Calculations on ReMoS₄ (P6̄m2, #187) with rVV10 yield a N(EF) of 0.897 states/eV per atom. With WC, we obtain for SnIn₂Pd₉ (P3̄m1, #164) (at the lattice parameters of Ag₉In₂Sn) a calculated band gap of 0.0 eV. Calculations on Rh₃Li (Imm2, #44) with PBE yield a unit-cell parameter a of 2.678 Å, a b-axis lattice constant of 8.651 Å, a c lattice constant of 4.680 Å, a ρ of 9.667 g/cm3, a mean nearest-neighbor separation of 2.602 Å and a smallest first-neighbour distance of rhodium of 2.588 Å. With HSE06, we obtain for a 2D form of Zr₂S₂SeTe (remark: doubtful) an electron affinity of 5.2 eV. With rev-vdW-DF2, we obtain for Mn₂AsP₂ (P6₃/mmc, #194) an electronic DOS in a window of about ±0.2 eV centered on the Fermi energy of 0.735 states/eV per atom. Calculations on cubic ZrO2 (Fm-3m) with PBE yield a mean atomic volume of 11 Å³ per atom. Experiment gives it a volume of 11.34 Å³/atom (diffraction). Calculations on ZnMgO₂ (P3m1, #156) (under biaxial strain of -0.5% in the (0001) plane) with HSE06@PBE yield a calculated band gap of 3.3 eV. When Mg0.5Zn0.5O (alloy) is measured, the band gap is 4.5 eV (film). Calculations on B-phase vanadium(IV) oxide with PBE yield a mean atomic volume of 12 Å³ per atom. Measurements on VO2 (C2/m) find a volume of 11.42 Å³/atom (diffraction). With PBEsol, we obtain for RuNbTiHfN₄ (P2/m, #10) a Ru-site bond length averaged over the 6 nearest neighbours of 2.210 Å. Calculations on CdZn2Al2O6 (R3m) with PBEsol (remark: doubtful: it includes the strain energy of another functional's geometry) yield a formation energy of -2.0 eV/atom. Calculations on SrPbBr4 (P4/nmm) with GW (G₀W₀@PBE) yield a calculated band gap of 3.8 eV. With PBE, we obtain for LiLa4AuO8 (Cmmm) (+1.5% uniaxial strain along [001]) a reciprocal of the direction-averaged inverse hole effective mass of 4.043 mₑ. With PBE, we obtain for Eu₂OTe (R3̄m, #166) (uniaxial strain ε = +0.8% along [112̄0]) a Fermi velocity averaged over the Fermi surface of 1.450 10⁵ m/s, a largest local spin magnetic moment μ_spin of 6.600 μ_B, an energy relative to the unstrained structure of 0.155 meV per atom and a uniaxial stress (+ tensile, − compressive) of 0.314 GPa. With HSE06@PBE, we obtain for PbNaI₃ (Pm3̄m, #221) a calculated band gap of 1.5 eV. Calculations on MnTi₃ (Cmmm, #65) with PBEsol (remark: doubtful: it includes the strain energy of another functional's geometry) yield a formation energy of 0.0 eV/atom. With PBEsol, we obtain for TiHf₂SiO₈ (I4̄m2, #119) a calculated band gap of 3.8 eV. Calculations on Zn₂STe (P3m1, #156) (at 1 gigapascals) with PBE (remark: without LO-TO splitting) yield a highest Γ-point phonon frequency of 288 cm⁻¹. Calculations on MgScAlO4 (R3m) with PBEsol yield a lowest zone-center optical phonon frequency (negative if imaginary) of 140.6 cm⁻¹. With PET-OMat-S (machine-learned potential), we obtain for Ag₂Mg₃Te₄ (P4̄3m, #215) a vL (polycrystal) of 3.206 km/s, a speed of sound (shear waves, polycrystal) of 1.261 km/s and a θD from the mean sound velocity of 134.4 K. With SCAN, we obtain for chalcopyrite magnesium silicon nitride (uniaxial strain ε = -1% along [001]) a calculated minimum direct energy gap of 4.240 eV. As measured, MgSiN2 (Pna21) has a smallest direct gap of 6.35 eV (film, optical transmittance). With PET-OMat-S (machine-learned potential), we obtain for Sn₃Cu₁₂Sb (Pmm2, #25) ((001) plane strained biaxially by +1.5%, remaining dimensions unchanged) an energy relative to the unstrained structure of 4.676 meV per atom and a mean in-plane normal stress in the tension-positive convention of 3.362 GPa. With PBEsol, we obtain for Ba₄P₂FCl (C2/m, #12) (under biaxial strain of +0.5% in the (010) plane) a calculated band gap of 1.0 eV. With PBEsol, we obtain for BAlNP (R3m, #160) ((0001) plane strained biaxially by +2%, remaining dimensions unchanged) a lowest zone-center optical phonon frequency (negative if imaginary) of 195.6 cm⁻¹ and a one-third of the trace of the high-frequency dielectric tensor of 7.328. With PET-MAD-S 1.6 (machine-learned potential), we obtain for Al₅P₃As₂ (R3m, #160) an elastic stiffness constant C44 of 39.08 GPa, a Poisson's ratio (Voigt–Reuss–Hill average) of 0.253, an empirically predicted hardness HV of 6.684 GPa, a vL (polycrystal) of 6.767 km/s, a speed of sound (shear waves, polycrystal) of 3.892 km/s and a θD from the mean sound velocity of 463.1 K.